Al4PAsSb2 [Pm]
functional: PET-OMat-S (machine-learned potential)
energy of formation: -0.32 eV/atom

Ta3NbO10 [Pm], sheared by +3% between the [100] and [001] axes
functional: HSE06@PBE
calculated band gap: 4.00 eV

K2PbSiTe4 [C2/m], biaxial ε_∥ = -0.75%, (001) plane
functional: PBE
longest distance from Te to its first shell of neighbours: 2.828 Å
strain normal to the (001) plane: 0.486 %

Hf2SnSiO8 [I-4m2], biaxial ε_∥ = +2%, (100) plane
functional: r²SCAN
remark: doubtful
hole mass (harmonic mean over directions): 1.661 m_e

t-Te, biaxial ε_∥ = +1.6%, (0001) plane
functional: r2SCAN+D3(BJ)
calculated smallest direct gap: 0.478 eV
lab value: unstrained Te (P3121): band gap 0.33 eV

Hf3TiN4 [Pm-3m], biaxial ε_∥ = -1.5%, (001) plane
functional: optB88-vdW
density of states within about 0.2 eV of the Fermi level: 0.378 states/eV per atom

Ca3In2Bi4 [Pnnm]
functional: PBEsol
density: 6.921 g/cm³
mean distance to the nearest neighbour: 3.046 Å
lattice constant a: 6.848 Å
lattice constant b: 17.02 Å
lattice constant c: 4.880 Å
mean distance from the Bi site to its first shell of neighbours: 3.189 Å

K2NiO2 [I4/mmm], biaxially strained by -3.6% in the (001) plane, cell otherwise fixed
functional: PW91
largest spin moment on one atom: 1.261 μB
energy relative to the unstrained cell: 12.01 meV/atom
mean in-plane stress, positive in tension: -2.902 GPa

Ge2SSe [Pmc21]
functional: LDA
volume: 20.5 Å³/atom

InI, 2D slab
functional: PW91
electron affinity: 2.60 eV

FeS [P4/nmm]
functional: optB88-vdW
remark: not the ground state; doubtful: it relaxed to a cell whose proportions differ from the given one's by over 8%
density of states within about 0.2 eV of the Fermi level: 1.002 states/eV per atom
mean Fermi velocity: 2.631 10⁵ m/s
spin polarisation near the Fermi level: -46.00 %
largest spin moment on one atom: 1.406 μB
lab value: FeS (hexagonal): ordered moment 4 μB (for Fe, neutron diffraction)

Ba2HgO3 [C2/c]
functional: PBEsol
volume: 19.0 Å³/atom

TiZn2 [P63/mmc]
functional: TPSS
density of states within about 0.4 eV of the Fermi level: 0.659 states/eV per atom
spin polarisation near the Fermi level: -13.31 %
largest spin moment on one atom: 0.957 μB

VSn3S8, 2D slab, both in-plane lattice constants changed by +1.5%
functional: PBEsol
remark: doubtful: the cells may be in different spin or electronic states, so their differences needn't come from the stated change
density of states within about 0.2 eV of the Fermi level: 0.324 states/eV per atom
spin polarisation near the Fermi level: 88.87 %
largest spin moment on one atom: 0.751 μB
energy relative to the unstrained cell: -1.371 meV/atom

YF3 [Pm-3m]
functional: PET-OMat-S (machine-learned potential)
volume: 20.9 Å³/atom
lab value: YF3 (Pnma): volume 11.96 Å³/atom (diffraction)

Ru2FePb [Fm-3m]
functional: PBE
remark: without LO-TO splitting
top optical phonon: 180 cm-1

KScHf2O6 [Amm2]
functional: SevenNet-l3i5 (machine-learned potential)
lowest optical phonon at the zone centre (negative if imaginary): 26.54 cm⁻¹

Al3GaO6 [Cm], biaxial ε_∥ = -4.5%, (010) plane
functional: PET-MAD-S 1.6 (machine-learned potential)
energy relative to the unstrained cell: 54.87 meV/atom
mean in-plane stress, positive in tension: -20.94 GPa

Sn2S3Se [P3m1], biaxial ε_∥ = -1%, (0001) plane
functional: PBE+D3(BJ)
volume: 23.1 Å³/atom

SnSi3 [P3m1]
functional: r²SCAN
volume: 23.6 Å³/atom

GeTeO4 [Cmmm]
functional: PET-OMat-S (machine-learned potential)
volume: 12.3 Å³/atom

CdCl2 [R-3m], biaxial ε_∥ = -1%, (0001) plane
functional: PBE+D3(BJ)
strain normal to the (0001) plane: 0.955 %

HfTaCN [Pmm2]
functional: PET-OMAD-S (machine-learned potential)
volume: 11.5 Å³/atom

CuMnO2 [P-1], ε_[001] = +3%, uniaxial
functional: PBE
longest distance from Cu to its first shell of neighbours: 1.868 Å
mean transverse strain: -1.325 %

CsRbSnI6 [F-43m]
functional: PBEsol
remark: doubtful
shear modulus (Hill average): 3.02 GPa
Young's modulus (Hill average): 8.35 GPa
elastic constant C11: 12.48 GPa
elastic constant C12: 11.41 GPa
elastic constant C44: 7.68 GPa
Poisson's ratio (Hill average): 0.382

ScTaO4 [P-4m2], in the YTaO4 lattice
functional: HSEsol
calculated band gap: 4.00 eV

Al2AsSb [R3m], biaxial ε_∥ = +2.4%, (10-10) plane
functional: PBEsol
lattice constant c: 21.07 Å
density: 3.871 g/cm³
mean distance to the nearest neighbour: 2.541 Å
shortest distance from Sb to its first shell of neighbours: 2.626 Å
longest distance from Sb to its first shell of neighbours: 2.710 Å
strain normal to the (10-10) plane: -1.575 %

HfZrO4 [P21/m]
functional: PBEsol
remark: doubtful
hole mass (harmonic mean over directions): 1.627 m_e

GeSiO4 [P2]
functional: r²SCAN
mean distance from the Ge site to its 4 nearest neighbours: 1.737 Å

MgHgSe2 [R3m], biaxial ε_∥ = -2%, (10-10) plane
functional: LDA
lattice constant c: 20.07 Å
density: 6.052 g/cm³
mean distance to the nearest neighbour: 2.554 Å
shortest distance from Hg to its first shell of neighbours: 2.608 Å
longest distance from Hg to its first shell of neighbours: 2.625 Å
strain normal to the (10-10) plane: 2.246 %

Sc2PbSe4 [Pnma]
functional: PBE
hole mass (harmonic mean over directions): 0.503 m_e

zinc-blende ScN [F-43m]
functional: r²SCAN
Poisson's ratio (Hill average): 0.357
longitudinal speed of sound in a polycrystal: 7.909 km/s
transverse speed of sound in a polycrystal: 3.732 km/s
elastic Debye temperature: 511.9 K
lab value: ScN (Fm-3m): Debye temperature 721 K